Simulation summary

Within DFT-PBEsol, Ta₈VN₉ in R3m, No. 160 (far pair) is found to have a density of states within about 0.4 eV of the Fermi level of 0.079 states/eV per atom.
Within DFT (r2SCAN), barium tetrathiophosphate in P3̄m1, No. 164 is found to have a volume of 25.9 Å³/atom.
Within DFT-PBEsol, Sn incorporated on the Si sublattice in Sc₃SiTe₂ in C2/m, No. 12 (1 in 6) is found to have a density of states within about 0.4 eV of the Fermi level of 0.398 states/eV per atom.
Within MS-B86bl, the (110) NbVRu₂ surface in P4/mmm, No. 123 (4.1 Å film) (remark: doubtful: it includes the strain energy of another functional's geometry) is found to have a surface energy of 2.76 J/m2.
Within DFT (LDA), an ultrathin sheet of SrBiSe₂F is found to have a computed widest gap near the Fermi level of 0.722 eV and a computed gap between filled and empty levels of 0.722 eV.
the (0001) Fe₅Al₂ surface in R3̄m, No. 166 (11.6 Å film) was studied in HSEsol, where its density of states within about 0.2 eV of the Fermi level equals 0.357 states/eV per atom, its spin polarisation near the Fermi level equals -44.48 % and its largest spin moment on one atom equals 2.995 μB.
Mg incorporated on the Ca sublattice in tetragonal calcium wolframate (25% Mg) was studied in hybrid DFT (HSE06), where its computed widest gap near the Fermi level equals 5.537 eV and its computed gap between filled and empty levels equals 5.537 eV.
Within r2SCAN+D3(BJ), Ta incorporated on the Sn sublattice in 1T-stannic sulfide (1 in 9) is found to have a substitution energy of -1.20 eV.
Within hybrid DFT (HSE06), Ti incorporated on the Hf sublattice (next to 10 Hf and 2 In) in Hf₅In in P6̄2m, No. 189 (1 in 30) is found to have a substitution energy of 0.14 eV.
K₄Si₂As₃P in Cm, No. 8 was studied in vdW-DF3-opt1, where its energy of formation equals -0.50 eV/atom.
A neutral Ti-on-Pd antisite (site 3 of 5) in TiPd14Sn in P4/mmm (32-atom cell, from the pure elements) was studied in vdW-DF3-opt2 (remark: doubtful: it includes the strain energy of another functional's geometry), where its defect formation energy equals -2.43 eV.
The neutral P self-interstitial in GaAl₂N₂P in P3m1, No. 156 (24-atom cell, from the pure elements) was studied in r2SCAN-L (remark: doubtful: it includes the strain energy of another functional's geometry), where its defect formation energy equals 4.26 eV.
the (010) SrLaAgSTe₂ surface in Cmcm, No. 63 (14.4 Å film) was studied in DFT (r2SCAN), where its surface energy equals 0.54 J/m2.
the (100) SrMgAu₅ surface in I4̄m2, No. 119 (7.1 Å film) was studied in PET-OMAD-S (machine-learned potential), where its surface energy equals 1.00 J/m2.
Within DFT (LDA), the (010) MnSbSe₂Br surface in Pnma, No. 62 (7.9 Å film) (remark: not the ground state; doubtful: it includes the strain energy of another functional's geometry) is found to have a surface energy of 0.54 J/m2.
Within DFT-PBEsol, In₄Al₄P₇As in P2, No. 3 is found to have a computed widest gap near the Fermi level of 1.354 eV and a computed gap between filled and empty levels of 1.354 eV.
Within rVV10, Cu₂SnBr₆ in R3̄, No. 148 is found to have a bulk modulus of 21 GPa.
Within HSE12s, Ni5As2 in Ibam is found to have a density of states within about 0.4 eV of the Fermi level of 0.357 states/eV per atom.
CdZnSeTe in I2₁2₁2₁, No. 24 was studied in DFT (r2SCAN), where its lattice constant a equals 6.144 Å, its lattice constant b equals 6.160 Å and its lattice constant c equals 12.07 Å.
A neutral Ga vacancy in BiGaO3 in P21/c (40-atom cell) was studied in r2SCAN+D4, where its net spin moment of the cell equals 1 μB and its largest spin moment on one atom equals 0.199 μB.
rutile vanadium(IV) oxide was studied in PBEsol+DMFT, where its largest lasting moment of a d shell in the paramagnet equals 0.646 μB, its largest instantaneous moment of a d shell equals 1.573 μB and its mass enhancement of the quasiparticles equals 2.042.
Within DFT (r2SCAN), the (112̄0) ZrPd₂O₆ surface in P3̄1m, No. 162 (7.6 Å film) is found to have an ionization energy of 6.74 eV.
the (100) Cu₂GeSe₂Te surface in Imm2, No. 44 (4.0 Å film) was studied in hybrid DFT (HSE06), where its computed smallest direct gap equals 1.337 eV.
Within DFT (r2SCAN), the (112̄0) RbCrSe₂ surface in R3̄m, No. 166 (5.7 Å film) is found to have a net moment of 0.75 μB/atom.
the (112̄0) MgZnGa surface in P6̄m2, No. 187 (6.5 Å film) was studied in DFT-PBEsol, where its density of states within about 0.2 eV of the Fermi level equals 0.399 states/eV per atom.
BaSnO3 in Pnma was studied in rigid-ion Morse (force field) (remark: doubtful: it relaxed to a cell whose proportions differ from the given one's by over 8%), where its volume equals 18.1 Å³/atom. Measurements on BaSnO3 (Pm-3m) find a volume of 13.87 Å³/atom (diffraction).
An ultrathin sheet of Hf₂TiTe₆ in R3̄, No. 148 (1 layer) was studied in HSE06+D3(BJ) (remark: doubtful: the k-mesh, or the interpolation on it, may be too coarse), where its density of states within about 0.2 eV of the Fermi level equals 0.222 states/eV per atom.
Within DFT (r2SCAN), the neutral O self-interstitial in manganese tungsten oxide in Cmcm, No. 63 (36-atom cell) (remark: not the ground state) is found to have a net spin moment of the cell of 28 μB and a largest spin moment on one atom of 4.270 μB.
BaSrPbGe in C2, No. 5 was studied in AM05, where its computed band gap equals 0.00 eV.
Within DFT (LDA), Al substituting for In (site 2 of 3) in Ag2In5 in I4/mmm (1 in 25) is found to have a density of states within about 0.4 eV of the Fermi level of 0.396 states/eV per atom.
the (110) NiPS surface in P2₁/c, No. 14 (7.7 Å film) was studied in MACE-MPA-0 (machine-learned potential), where its surface energy equals 0.68 J/m2.
The (110) surface of MnRhCoGa in F-43m (8.2 Å film) was studied in DFT (r2SCAN), where its density of states within about 0.2 eV of the Fermi level equals 0.639 states/eV per atom, its spin polarisation near the Fermi level equals -30.54 % and its largest spin moment on one atom equals 3.953 μB.